Within DFT-PBEsol, wurtzite gallium mononitride [P63mc, #186] (remark: without LO-TO splitting) is found to have a top optical phonon of 677 cm-1. In experiments on GaN (P63mc), the highest zone-centre phonon is 692 cm⁻¹ (300 K, inelastic x-ray scattering).

Within DFT (LDA), LuTaO4 (lutetium orthotantalate) [P-4m2, #115] (remark: without LO-TO splitting) is found to have a top optical phonon of 691 cm-1.

Within PET-OMat-S (machine-learned potential), Hf2SiC3 [Cm, #8] (remark: without LO-TO splitting) is found to have a top optical phonon of 972 cm-1.

Within PET-OMat-S (machine-learned potential), Ga4Al2P3As3 [Pm, #6] (remark: without LO-TO splitting) is found to have a top optical phonon of 405 cm-1.